* TlO (space group #139), keeping the InO lattice: HSE06 hybrid DFT calculated band gap 0.21 eV
* ZnSeSC2O6F6 (space group R3): r2SCAN0 calculated band gap 7.17 eV
* Cd₂AgGaTe₄ (space group #121): MN15-L calculated band gap 1.01 eV
* Ti2AgAl3 (space group R-3m): HSE06 hybrid DFT calculated band gap 0.00 eV
* Ba₂Te₂SeS (space group #1), (001)-plane biaxial strain: -2.4%: vdW-DF-cx calculated band gap 0.57 eV
* Lu₃Ni₂O₆ (space group #139), keeping the La₃Ni₂O₆ lattice: PBEsol+SOC calculated band gap 0.00 eV
* MgZnSSe (space group #160): r2SCAN meta-GGA calculated band gap 2.21 eV
* MgPdTe (space group #216): DFT-LDA calculated band gap 0.00 eV
* SrPbCdO₂ICl (space group #8): HISS+SOC calculated band gap 3.69 eV
* Hg2Zn3S5 (space group R3m), -1% uniaxial strain along [11-20]: DFT (PBEsol) calculated band gap 0.49 eV
* MgCdS₂ (space group #160), -0.5% [0001] uniaxial strain: HSE06 hybrid DFT calculated band gap 2.98 eV
* TaNbCo₂Si₂ (space group #115), (001)-plane biaxial strain: -0.75%: DD-r2SCANH+SOC (remark: doubtful: the step to a band edge, which was taken from another method's bands, may not hold here) calculated band gap 1.37 eV
* BaSn₂O₃ (space group #15): HSE06 hybrid DFT calculated band gap 1.74 eV
* MoPt₂Au (space group #123): HSE12s calculated band gap 0.00 eV
* PdPtAuCu₂ (space group #8): r2SCAN+SOC calculated band gap 0.00 eV
* ZnTe (space group #181), [0001]–[11̄00] shear strain: +4.5%: HSE06 hybrid DFT calculated band gap 1.26 eV; vs experimental value: unstrained ZnTe (F-43m): band gap 2.39 eV (2 K)
* Zn₂CdHgSe₄ (space group #121): DD-RSH-CAM calculated band gap 1.67 eV
* La₄Se₃SCl₄ (space group #6): r2SCAN meta-GGA calculated band gap 1.78 eV
* HgZn₃STe₃ (space group #156), biaxially strained by +2.4% in the (101̄0) plane, cell otherwise fixed: HSE06 hybrid DFT calculated band gap 0.40 eV
* Ga2Se2Te (space group R-3m): LDA (VWN) calculated band gap 0.00 eV
* Mg₂Y₆Ga₃Si (space group #107), (001)-plane biaxial strain: -1.6%: HSE06 hybrid DFT calculated band gap 0.00 eV
* alpha-SnS, -2.25% [010] uniaxial strain: B3PW91 calculated band gap 1.80 eV; vs experimental value: unstrained SnS (orthorhombic, Pnma): band gap 1.08 eV (single crystal, 300 K, indirect, optical absorption)
* SrYSn₄ (space group #119): DFT (PBEsol) calculated band gap 0.00 eV
* chalcopyrite LiInTe₂, (110)-plane biaxial strain: +1.6%: MN15-L calculated band gap 1.80 eV; vs experimental value: unstrained LiInTe2 (chalcopyrite, I-42d): band gap 1.46 eV
* Ba₄RhAsCl₂ (space group #10): HSE06 hybrid DFT calculated band gap 1.22 eV
* SnGe5P6 (space group Cm), at 6 GPa: LDA+SOC calculated band gap 0.00 eV
* Mg₄Ag₃Ga (space group #123): MS-B86bl calculated band gap 0.00 eV
* Pb₅S₂Se₃ (space group #139), (001)-plane biaxial strain: +1.5%: HSE06 hybrid DFT calculated band gap 0.87 eV
* Sb₅AlN₃P₃ (space group #156): DFT-LDA (remark: doubtful: the gap is so narrow that the bands may be crossed or inverted) calculated band gap 0.13 eV
* TaFeNiAl (space group F-43m), on the lattice of TaFeIrAl: HSE06 hybrid DFT calculated band gap 0.00 eV
* Li₂CuP (space group #216), keeping the Li₂CuAs lattice: HSE06 hybrid DFT calculated band gap 1.78 eV
* Bi₂O₃ (space group #114): SCAN calculated band gap 1.88 eV; vs experimental value: band gap 2.58 eV (β, indirect)